Simulation summary

Sr3HfTi2O9 (Cmmm, #65) | DFT (PBE) | calculated band gap 2.2 eV
SrPbSnTiO6 (I-4, #82), under biaxial strain of +0.75% in the (100) plane | HSE06 hybrid DFT | calculated band gap 4.2 eV
BPS4 (I222, #23) | PBEsol+D3 | calculated band gap 1.5 eV [experiment: BPS4 (alloy, Ibam): band gap = 3.3 eV (UV-vis-NIR spectroscopy)]
CuGaS2 (R-3m), +1.5% biaxial strain in the (0001) plane | r2SCAN meta-GGA | calculated band gap 0.0 eV [experiment: unstrained CuGaS2 (chalcopyrite, I-42d): band gap = 2.38 eV (298 K)]
ordered InTe0.5Se0.5 (R3m, #160) | r2SCAN+rVV10 | calculated band gap 0.5 eV
Y2GeSiO7 (Cm, #8), under biaxial strain of +2% in the (001) plane | DFT (PBEsol) | calculated band gap 4.3 eV
GeS (R3m), +2% uniaxial strain along [0001] | PBEsol0 (remark: doubtful: the step to a band edge, which was taken from another method's bands, may not hold here) | calculated band gap 0.9 eV [experiment: unstrained GeS (Pnma): band gap = 1.8 eV (300 K)]
In3GaSe3S, sheet, -2.4% biaxial strain in its plane | HSE06@PBE | calculated band gap 2.7 eV
Mg2CdCaSe4 (Cm, #8), +3% biaxial strain in (001), no Poisson relaxation | HSE06@PBE | calculated band gap 2.6 eV
InSbSeTe2, sheet, +6% biaxial strain in its plane | HSE06@PBE | calculated band gap 0.7 eV
BaTaSbO6 (F-43m, #216), constrained to the SrTaSbO6 lattice | HSE06@PBE | calculated band gap 4.9 eV
CdSn3O4 (P4mm, #99), constrained to the MgSn3O4 lattice | HSE06 hybrid DFT | calculated band gap 0.7 eV
Mo2S3Te (P3m1) | HSEsol | calculated band gap 0.7 eV
Na2SbNbO6 (P4/mmm) | DFT (PBEsol) | calculated band gap 1.0 eV
SnSiTe (P4/nmm, #129), under biaxial strain of +2.4% in the (001) plane | DFT-LDA | calculated band gap 0.0 eV
ReSeTe, freestanding sheet | rSCAN | calculated band gap 0.0 eV